Computed values

- Zn3MgS4 (space group #215): r2SCAN meta-GGA D_calc 3.56 g/cm3, energy above the lowest-energy combination of other phases 19 meV atom⁻¹, cohesive energy per atom 3.38 eV/atom
- CaAcRuIr3 (space group R3m): anisotropic Eliashberg theory in PBEsol critical temperature within the anisotropic Migdal–Eliashberg formalism 10.0 K
- Tl2Hg2K (space group #139): anisotropic Eliashberg theory in PBEsol, with spin-orbit coupling anisotropic Eliashberg Tc with SOC 3.5 K
- MgMn2As2 (space group P-3m1): HSE06 hybrid DFT calculated minimum direct band gap 1.83 eV
- Na(NH3)I (space group Cc): DD-RSH-CAM with spin-orbit coupling calculated electronic band gap 6.54 eV
- delafossite PdCoO2 (space group #166): GGA-PBEsol electrical resistivity at 300 K 4.5 μΩ-cm; vs measured: resistivity = 3.05 μΩ cm (in the basal plane, 295 K, ion-beam-patterned bars)
- CuSeCN (space group P63mc): r2SCAN+D4 net magnetic moment μ 0.00 μB/atom
- InPd3Li3Ge5 (space group #55), wavelength: 800, thickness: 10: r2SCAN, from the optical spectrum plasma frequency of the Drude term 2.74 eV
- Li3ClF6 (space group #8): HSE06 hybrid DFT calculated electronic band gap 5.74 eV
- SnV2Nb (space group #131): r2SCAN+rVV10 D_calc 7.81 g/cm3, cohesive energy per atom 5.16 eV/atom, DOS(EF) 0.787 per eV per atom
- PdMoHf4 (space group #123): GGA-PBE net magnetic moment μ 0.00 μB/atom
- CsAg3O2 (space group P-3m1): r2SCAN meta-GGA D_calc 5.34 g/cm3, energy above the lowest-energy combination of other phases 54 meV atom⁻¹, cohesive energy per atom 2.96 eV/atom
- RbRa4BaAg2 (space group P4/mmm): r2SCAN+rVV10 maximum on-site magnetic moment 0.09 μB, μ_0M_s 0.01 T, abs((N_↑ − N_↓)/(N_↑ + N_↓)) at EF 13 %
- Li3Pt3H2 (space group Cmmm): GGA-PBEsol D_calc 12.15 g/cm3, DOS(EF) 0.26 per eV per atom
- α-YSF: r2SCAN+rVV10 formation enthalpy -3.40 eV/atom
- LuYO3 (space group R3c): r2SCAN+rVV10 net magnetic moment μ 0.00 μB/atom
- BiIBr2 (space group Pnma): r2SCAN+D3 formation enthalpy -0.68 eV/atom
- WVCsO6 (space group #5): r2SCAN, of the electrons alone, at long wavelengths refractive index (RI) 2.250, optical anisotropy Δn 0.158
- CdPb2TeO6 (space group #148): HSE06 hybrid DFT calculated minimum direct band gap 4.13 eV, D_calc 8.82 g/cm3, energy above the lowest-energy combination of other phases 28 meV atom⁻¹; vs measured: CdPb2TeO6 (monoclinic): density = 8.932 g/cm³ (calculated from X-ray cell)
- BiCl3 (space group Pnma): r2SCAN+rVV10 net magnetic moment μ 0.00 μB/atom
- TiCo2Be (space group Fm-3m): r2SCAN meta-GGA cell volume per atom 10.6 Å3/atom
- ZrGeAs (space group #129): GGA-PBEsol formation enthalpy -0.82 eV/atom
- PtP2I2 (space group #14): r2SCAN+rVV10 static relative permittivity 8.9
- PdRhNb6 (space group #200): r2SCAN+rVV10, from the optical spectrum plasma frequency of the Drude term 2.92 eV
- Ba2BrCl3 (space group Pn-3m): r2SCAN+rVV10 net magnetic moment μ 0.00 μB/atom
- NbTa2 (space group #164): r2SCAN meta-GGA formation enthalpy -0.01 eV/atom
- InGaCl6 (space group P312): r2SCAN+rVV10 formation enthalpy -1.41 eV/atom
- cubic Tl2SiF6: HSE06 hybrid DFT calculated minimum direct band gap 6.25 eV, D_calc 5.66 g/cm3, energy above the lowest-energy combination of other phases -58 meV atom⁻¹; vs measured: density = 5.72 g/cm³
- BePdAs (space group #216): linear response in PBEsol electron-phonon coupling constant λ 1.00
- Sn2TeBr2 (space group R-3m): rev-vdW-DF2 formation enthalpy -0.57 eV/atom
- Hf3Pb (space group I4/mmm): r2SCAN meta-GGA formation enthalpy -0.08 eV/atom
- Pb2Hg2TbNa3 (space group #42): r2SCAN meta-GGA cell volume per atom 25.8 Å3/atom